Simulation summary

HSE06 gives the (010) facet of YScInN3 [Imm2] (7.0 Å film) a calculated E_g^dir of 2.523 eV.

PBEsol gives the (100) facet of Zn2SeS [Pmn21] (3.9 Å film) a calculated E_g^dir of 2.950 eV.

PBE0 gives the (110) surface of Cd2V2O7 [C2/m] (16.6 Å film) a calculated E_g^dir of 4.969 eV.

PBE predicts that the (11-20) facet of Mg4GaBi [R-3m] (4.7 Å film) has a calculated E_g^dir of 0.375 eV.

PBE+D3 gives a film, in (11-20) orientation, of GaP (about 8 Å thick) a calculated E_g^dir of 2.046 eV.

PBE+D3(BJ) gives a two-dimensional crystal of Sb4S3SeTe2 [Pm] (3 layers) a calculated E_g^dir of 0.209 eV.

PBE0@PBE gives In2SeS [R3m] a calculated E_g^dir of 1.762 eV.

r²SCAN predicts that B1 PbS has a calculated E_g^dir of 0.674 eV. When it is measured, the smallest direct gap is 0.41 eV (rocksalt, 300 K, direct).

LDA gives a two-dimensional crystal of B2O3 [R-3c] (3 layers) a calculated E_g^dir of 5.060 eV.

PBE gives the (010) facet of GaAl2PAs2 [Imm2] (6.0 Å film) a calculated E_g^dir of 0.703 eV.

HSEsol gives a sheet of BP [P63/mmc] (2 layers) a calculated E_g^dir of 0.768 eV. Experiment gives BP (F-43m) a smallest direct gap of 4.25 eV (film, photo- and electroreflectance).

PBEsol predicts that the (001) facet of β-InGaO3 (17.7 Å film) has a calculated E_g^dir of 0.663 eV. Experimentally, bulk InGaO3 (β-Ga2O3 type, C2/m) has a band gap of 3.3 eV (approximate).

PBE0@PBE predicts that the (111) facet of Mg3P2 [Pn-3m] (3.5 Å film) has a calculated E_g^dir of 2.764 eV. Experiment gives bulk Mg3P2 (Ia-3) a band gap of 1.6 eV (approximate value).

HSE06@PBE predicts that the (100) facet of NaZnAs [P4/nmm] (10.3 Å film) has a calculated E_g^dir of 0.822 eV.

PW91 gives the (11-20) facet of In2GaPAs2 [P3m1] (8.3 Å film) a calculated E_g^dir of 1.106 eV.

PBE predicts that BeZnO2 [P3m1] has a calculated E_g^dir of 2.182 eV.

HSE06@PBE gives the (101) facet of Cs2SnBr2I4 [I4/mmm] (6.8 Å film) a calculated E_g^dir of 1.601 eV. Experimentally, Cs2SnBr2I4 (alloy, Fm-3m) has a band gap of 1.4 eV (film, from diffuse reflectance spectra).

PBE predicts that a film, in (001) orientation, of ZrSiO4 (about 8 Å thick, with Se for the outermost O) has a calculated E_g^dir of 0.812 eV.

HSE06@PBE gives La2WO6 [R-3] a calculated E_g^dir of 4.885 eV.

r²SCAN predicts that a (110) film of GaBi (about 11 Å thick, with Sb for the outermost Bi) (remark: doubtful: the gap is so narrow that the bands may be crossed or inverted) has a calculated E_g^dir of 0.212 eV.

PBE0@PBE predicts that the (001) facet of Ir2SbAsS2 [P21] (5.9 Å film) has a calculated E_g^dir of 1.635 eV.

PBEsol gives the (100) facet of Ga3Al2Sb5 [Imm2] (6.5 Å film) (remark: doubtful: the gap is so narrow that the bands may be crossed or inverted) a calculated E_g^dir of 0.270 eV. In experiments on Al0.4Ga0.6Sb (alloy, F-43m), the band gap is 1.16 eV (300 K, cast ingot, p-type 8.6e17 to 2.8e18 cm-3, optical).

PBE0@PBE predicts that the (11-20) facet of Ga3PAs2 [P3m1] (3.9 Å film) has a calculated E_g^dir of 3.240 eV.

revPBE+D3(BJ) predicts that the (11-20) facet of In2Ga2AlP5 [R3m] (7.9 Å film) has a calculated E_g^dir of 1.746 eV.

SCAN predicts that KSbSe2 [P2/c] has a calculated E_g^dir of 1.392 eV.

LDA gives a film, in (110) orientation, of SiO2 (about 12 Å thick) a calculated E_g^dir of 3.892 eV.

HSE06@PBE gives Cd2ZnSeTe2 [P3m1] a calculated E_g^dir of 1.144 eV.

RPBE predicts that hexagonal WSi2 (remark: doubtful: the gap is so narrow that the bands may be crossed or inverted) has a calculated E_g^dir of 0.686 eV.

PBE gives a film, in (10-10) orientation, of Sr2MgH6 (about 9 Å thick (on the ordered crystal's own axes), with Br for the outermost H) a calculated E_g^dir of 2.234 eV.

PBEsol gives the (001) surface of karrooite (MgTi2O5) [Cmcm] (5.0 Å film) a calculated E_g^dir of 3.051 eV. As measured, bulk MgTi2O5 (pseudobrookite, Cmcm) has a band gap of 3.4 eV.

PBE gives the (010) facet of alumotantite (AlTaO4) (5.6 Å film) a calculated E_g^dir of 4.524 eV.

PBEsol predicts that the (100) surface of BaZnOS [Cmcm] (7.8 Å film) has a calculated E_g^dir of 1.982 eV.